Calculated properties

Compound & Symmetry & Case & Method & Remark & Result & measured \\
\hline
antiperovskite Ca3NBi & - & - & PET-OMat-S (machine-learned potential) & without LO-TO splitting & ω_max(Γ) 286 cm⁻¹ & - \\
Co2FeAl & Cmmm, no. 65 & Cmmm-ordered, unlike-pair fraction 67% & DFT-PBE & - & mean density of states in a window of roughly ±0.4 eV centred on E_F 0.441 states/eV per atom; spin polarization ratio near the Fermi energy -0.30 %; maximum spin magnetic moment on a single atom 2.735 μ_B & CoFe0.5Al0.5 (Pm-3m): ordered moment 2.68 μB (film, 10 nm, for Fe, 300 K, XMCD sum rules) \\